hexagonal cadmium telluride (112̄0) surface, film thickness 13.8 Å; DFT-PBEsol; surface energy: 0.24 J/m²
Zr₄N₄Cl₃Br, two-dimensional (2D) nanosheet; DFT-PBEsol (remark: doubtful); electron affinity: 4.72 eV
In2AlN3 (Imm2), (010) surface, 20.3 Å film; DFT-PBEsol; electron affinity: 4.62 eV
B2 AuMg (110) surface, film thickness 4.6 Å; EAM (force field); surface energy: 0.41 J/m²
TaSi3C2Ge2 (P3m1); DFT-r2SCAN; theoretical band gap: 0.00 eV
Th (thorium) (No. 225); DFT-r2SCAN (remark: doubtful); elastic Debye temperature: 196.2 K [measured: Debye temperature = 164.1 K (calorimetric, low-temperature heat capacity)]
rock-salt barium telluride (110) surface (No. 225), film thickness 9.8 Å; SevenNet-0 (machine-learned potential); surface energy: 0.37 J/m²
tetragonal zirconia, F substitutional on O, on 1 of 16 sublattice sites; DFT-PBE; theoretical widest gap near the Fermi level: 3.924 eV; theoretical gap between filled and empty levels: 0.000 eV [measured: undoped ZrO2 (tetragonal, P42/nmc): band gap = 5.8 eV]
TiIn₃O₆ (No. 146); SevenNet-0 (machine-learned potential); volume: 12.8 Å³ per atom
InGaAsBi (112̄0) surface (No. 160), film thickness 4.4 Å; DFT-PBEsol; electron affinity: 3.69 eV
SnGeSi₂O₈ (No. 1); RPBE (remark: doubtful: it includes the strain energy of another functional's geometry); energy of mixing from GeSiO4 and SnSiO4 in the Pc structure: -14.84 meV/atom
K2PdAs2 (Cmcm), (100) surface, 6.6 Å film; DFT-PBE; theoretical smallest direct gap: 0.484 eV
Mo₂CoS₄ (001) surface (No. 12), film thickness 16.1 Å; MACE-MPA-0 (machine-learned potential); surface energy: 1.70 J/m²
Bi₂Te₃ (bismuth telluride) (No. 166); HSE06+D3(BJ); theoretical band gap: 0.55 eV [measured: band gap = 0.15 eV (rhombohedral tetradymite, spectroscopy)]
TiSi (titanium monosilicide) (No. 65); DFT-PBEsol; lattice constant a: 3.623 Å; lattice constant b: 4.109 Å; lattice constant c: 3.792 Å
Ge₇Si (No. 146), neutral Si-site vacancy, 32-atom host supercell; DFT-PBEsol; mean outward shift of the defect site's first shell of neighbours: -0.384 Å; largest shift of a host atom: 1.129 Å
stannite-type CuZn₂GaS₄, neutral Ga-on-Cu antisite defect, 32-atom supercell, referenced to the pure elements; DFT-PBEsol; defect formation energy: 1.80 eV
HfTaSi (010) surface (No. 38), film thickness 5.3 Å; DFT-PBE; work function: 3.90 eV
orthorhombic lead chloride (100) surface, film thickness 7.5 Å; DFT-PBEsol; surface energy: 0.44 J/m²
GeSb2SeTe3 (R3m); WC (remark: doubtful: the gap is so narrow that the bands may be inverted); hole mass (harmonic mean over directions): 3.660 m_e
Sb4Se3Te3 (Pm), sheet, 1 layer; PET-OMAD-S+D3(BJ) (machine-learned potential); energy of formation: -0.03 eV per atom
LaYO₃ (lanthanum yttrium oxide) (No. 156); DFT-PBEsol; energy of formation: -3.56 eV per atom
δ′-NbN (P63/mmc), Ta substituting for Nb, 12.5% Ta; DFT-PBEsol; density of states within about 0.4 eV of the Fermi level: 0.199 states/eV per atom
HfZr₃O₈ (No. 115), Nb substitutional on Zr (site 1 of 2), on 1 of 12 sublattice sites; DFT-PBE; lattice constant a: 3.615 Å; lattice constant c: 10.54 Å; mean distance from the doped site to its 4 nearest neighbours: 2.006 Å; change in volume per atom: -0.272 %
In₄Sn₃Pb (No. 121); optB88-vdW (remark: doubtful: it includes the strain energy of another functional's geometry); energy of formation: 0.07 eV per atom
B1 zirconium nitride; SCAN; density of states within about 0.4 eV of the Fermi level: 0.313 states/eV per atom
HfTiO₄ (hafnium titanate) (No. 11), (010) surface, film thickness 5.8 Å; DFT-PBEsol; theoretical band gap: 4.11 eV [measured: HfTiO4 (orthorhombic, Pbcn): optical gap = 3.42 eV (film, as deposited, indirect allowed transition, XPS Hf:Ti 0.48:0.52, optical absorption)]
Ni4ZnCdO8 (I-4); PBEsol+U; largest spin moment on one atom: 1.102 μB
Sn₂S₂SeTe (No. 1), neutral Se-site vacancy (site 1 of 2), 24-atom host supercell; rVV10; mean outward shift of the defect site's first shell of neighbours: 0.020 Å; largest shift of a host atom: 0.556 Å
NbMo₂ (100) surface (No. 69), film thickness 4.8 Å; DFT-PBE; mean distance to the nearest neighbour: 2.551 Å; distance between the film's outermost nuclei: 3.067 Å; shortest distance between two atoms: 2.514 Å
CeLaTa₂S₂ (No. 99), Sc substitutional on Ce, on 1 of 4 sublattice sites; MACE-MPA-0 (machine-learned potential); substitution energy: 0.29 eV
w-boron nitride (101̄0) surface, film thickness 8.8 Å; MS2; theoretical band gap: 4.20 eV [measured: bulk BN (h-BN, P63/mmc): band gap = 5.97 eV (approximate)]